DFT results

When disodium telluride (P6$_{3}$/mmc, No. 194) (at 0.5 GPa) is calculated with MACE-MPA-0+D3(BJ) (machine-learned potential), the elastic constant C$_{44}$ is 18.32 GPa, the Poisson's ratio (Hill) is 0.302, the longitudinal sound velocity v$_{l}$ (polycrystalline) is 3.596 km s⁻¹, the speed of sound (shear waves, polycrystal) is 1.915 km s⁻¹ and the Debye temperature from elastic constants is 216.5 K.

When NbZrN$_{2}$ (P3m1, No. 156) is calculated with DFT (PBEsol), the atomic volume is 13.9 Å³ per atom.

We ran DFT (PBE) on TiVSi$_{4}$ (F222, No. 22) (at 6 GPa) and found that its longest Ti bond length in the first coordination shell is 2.712 Å and its volume change is -3.539 %.

We ran MACE-MPA-0 (machine-learned potential) on NbWV$_{2}$O$_{8}$ (P2/m, No. 10) (remark: doubtful: it relaxed to a cell whose proportions differ from the given one's by over 8%; without LO-TO splitting) and found that its highest-frequency Γ mode without LO–TO splitting is 776 cm^-1.

When rock-salt NbC (Fm-3m) (-2.4% biaxial strain in the (001) plane) is calculated with r2SCAN meta-GGA (remark: without LO-TO splitting), the highest-frequency Γ mode without LO–TO splitting is 582 cm^-1. In experiments on unstrained NbC (Fm-3m), the zone-centre TO phonon is 17 THz (zone-centre optical mode, TO and LO not distinguished).

When SiO2 (I41/amd) is calculated with PBE0@PBE, the computed band gap E$_{g}$ is 8.95 eV. Measurements on SiO2 (phase not stated) find a band gap of 9.0 eV (300 K).

We ran DFT (PBEsol) on ZrTaCu$_{2}$ (P4mm, No. 99) and found that its DOS within ~0.4 eV of E$_{F}$ is 0.878 states/eV per atom.

When La$_{2}$RuAlO$_{6}$ (P4/mmm, No. 123) (at 2.5 GPa) is calculated with DFT (PBE) (remark: doubtful), the magnetic moment is 0.00 μB/atom.

When Ba$_{2}$SbNbS$_{6}$ (P$\bar{3}$m1, No. 164) is calculated with PET-MAD-S 1.6 (machine-learned potential), the E$_{f}$ is -1.44 eV per atom.

When SiGe$_{2}$C (P$\bar{4}$m2, No. 115) is calculated with GFN1-xTB (tight binding), the atomic volume is 18.0 Å³ per atom.

We ran PET-OMat-S+D3(BJ) (machine-learned potential) on WMo3S5Se3 (Pm) (+2% uniaxial strain along [010]) and found that its atomic volume is 18.6 Å³ per atom.

When Sn$_{3}$GeO$_{8}$ (Pmmm, No. 47) is calculated with MACE-MPA-0 (machine-learned potential), the E$_{f}$ is -1.77 eV per atom.

When γ-Si3N4 (Fd-3m) is calculated with r2SCAN meta-GGA (remark: doubtful: it includes the strain energy of another functional's geometry), the energy difference ΔE with respect to the P31c phase is 163.6 meV per atom.

We ran HSE06@PBE on zirconium orthogermanate (I$\bar{4}$m2, No. 119) (+1.5% biaxial strain in the (110) plane) and found that its computed E$_{g}$^dir is 4.836 eV.

We ran HSE06@PBE on GaAlN$_{2}$ (P3m1, No. 156) (-0.5% biaxial strain in the (0001) plane) and found that its computed E$_{g}$^dir is 4.232 eV.

When YAlSe$_{3}$ (Pm$\bar{3}$m, No. 221) (at 2.5 GPa) is calculated with DFT-LDA, the computed band gap E$_{g}$ is 0.00 eV.

We ran DFT (PBE) on delafossite CuRhO$_{2}$ (+3.6% biaxial strain in the (0001) plane) and found that its E(ε) − E(0) is 18.40 meV per atom and its average in-plane normal stress (+ tensile, − compressive) is 6.834 GPa.

We ran vdW-DF-cx on zirconium(IV) molybdate (C2/c, No. 15) and found that its atomic volume is 13.0 Å³ per atom. When it is measured, the volume is 13.00 Å³/atom (diffraction).

When ZrWO$_{5}$ (Pmn2$_{1}$, No. 31) is calculated with DFT (PBE), the E$_{f}$ is -2.63 eV per atom.

When Ta$_{8}$CN$_{7}$ (Pm, No. 6) (-1.5% uniaxial strain along [100]) is calculated with r2SCAN meta-GGA, the atomic volume is 13.0 Å³ per atom.

We ran MACE-MPA-0 (machine-learned potential) on GaAlSe$_{3}$ (Cm, No. 8) (remark: without LO-TO splitting) and found that its highest-frequency Γ mode without LO–TO splitting is 357 cm^-1.

We ran DFT (PBE) on germanium(II) sulfide (R3m, No. 160) and found that its bulk modulus B$_{0}$ is 38 GPa. In the lab, GeS (alpha-SnS type, Pnma) shows a bulk modulus of 40.7 GPa.

When TiNb6N7 (R-3m) is calculated with r2SCAN meta-GGA, the DOS within ~0.4 eV of E$_{F}$ is 0.454 states/eV per atom.

When LiScFe$_{2}$O$_{4}$ (P4/mmm, No. 123) is calculated with WC, the DOS within ~0.2 eV of E$_{F}$ is 0.457 states/eV per atom, the electron spin polarization in an energy window around E$_{F}$ is -58.78 % and the largest local magnetic moment (spin contribution) is 2.490 Bohr magnetons.

We ran DFT (PBE) on TiWO$_{5}$ (Pmc2$_{1}$, No. 26) (+2% biaxial strain in the (001) plane) and found that its longest W bond length in the first coordination shell is 1.943 Å and its strain component in the direction normal to (001) is -0.606 %.

When Mn$_{3}$Co$_{3}$Ga$_{2}$N$_{2}$ (Pmmm, No. 47) (-3% biaxial strain in the (100) plane) is calculated with DFT (PBEsol), the magnetic moment is 0.16 μB/atom.

When an atomically thin sheet of molybdenum(IV) telluride (+1.5% uniaxial strain in its plane, at right angles to a shortest lattice vector) is calculated with DFT (PBEsol), the computed band gap E$_{g}$ is 1.19 eV.

We ran PW91 on manganese aluminum (Pm$\bar{3}$m, No. 221) (remark: not the ground state) and found that its magnetic moment is 0.00 μB/atom.

When V$_{5}$P$_{4}$Br$_{4}$ (Cm, No. 8) (+2% biaxial strain in the (001) plane, other dimensions held) is calculated with MACE-MPA-0 (machine-learned potential), the E(ε) − E(0) is 3.079 meV per atom and the average in-plane normal stress (+ tensile, − compressive) is 1.183 GPa.

When CrPCl (P-6m2) is calculated with r2SCAN+rVV10, the magnetic moment is 1.00 μB/atom.

We ran DFT (PBEsol) on a sheet of MoS2 (+0.8% uniaxial strain in its plane, at right angles to a shortest lattice vector) and found that its ionization potential (IP) is 5.96 eV.

We ran PBE+D3(BJ) on InGa3TeSe3 (P3m1) and found that its a is 3.915 Å, its cell parameter along the c axis is 16.33 Å, its density is 5.276 g/cc, its mean nearest-neighbor separation is 2.555 Å, its shortest center-to-vertex distance in the Se coordination polyhedron is 2.517 Å and its longest Se bond length in the first coordination shell is 2.635 Å.